Computed values

[PBE+D3(BJ)] TlGaSeTe (space group P3m1), -3.6% biaxial strain in the (0001) plane (remark: doubtful): minimum first-shell distance around Tl = 2.620 Å, longest center-to-vertex distance in the Tl coordination polyhedron = 2.858 Å
[HSEsol] CSi2O6 (space group C222): calculated E_gap = 7.71 eV
[LAK] PtS2, sheet: average in-plane Young's modulus Y_2D = 91.42 N/m
[PET-MAD-S 1.6 (machine-learned potential)] Si5Sn (space group R32): elastic stiffness constant C44 = 20.86 GPa
[LDA] Sn4S7Te (space group R3m), +1% biaxial strain in the (0001) plane: average volume per atom = 24.0 Å³/atom
[PW91] Cs2Pb2Cl3Br3 (space group P-4m2): formation energy per atom = -1.61 eV per atom
[PBE] BaCaF4 (space group P4/mmm), on the lattice of BaSrF4: average nearest-neighbor distance ⟨d_NN⟩ = 2.571 Å, ⟨d⟩ from the Ca site to its 8 NNs = 2.545 Å
[PET-OMAD-S (machine-learned potential)] 2H-silicon carbide: relative total energy (P3m1 phase taken as zero) = 3.59 meV/atom
[PBE] GaSiGe2 (space group P2): calculated E_gap = 0.00 eV
[HSE06] Cr2Te3 (space group R-3): net spin moment = 0.02 Bohr magnetons per atom [lab value: CrTe1.5 (alloy, P-31c): saturation moment per atom 0.72 μB (5 K, magnetisation isotherm)]
[PBEsol] KFe2As2 (space group I4/mmm), +0.5% uniaxial strain along [100]: average volume per atom = 18.9 Å³/atom
[SevenNet-l3i5 (machine-learned potential)] Ba2RuTaO6 (space group Fm-3m): modulus of rigidity (Hill average) = 73.86 GPa, E_Hill = 193.2 GPa, polycrystalline Poisson's ratio ν (Hill average) = 0.308, polycrystalline P-wave velocity = 5.832 km s⁻¹, aggregate shear-wave velocity V_S = 3.072 km s⁻¹, elastic Debye temperature θ_D = 425.8 K